monoclinic C5FeO5 [C2/c] by rVV10 -> cell volume per atom 15 Å^3/atom; vs observed: volume = 16.01 Å³/atom (diffraction)
MnP-type molybdenum monoarsenide, biaxially strained by -2% in the (001) plane by MS1 -> DOS within ~0.2 eV of EF 0.504 states/eV per atom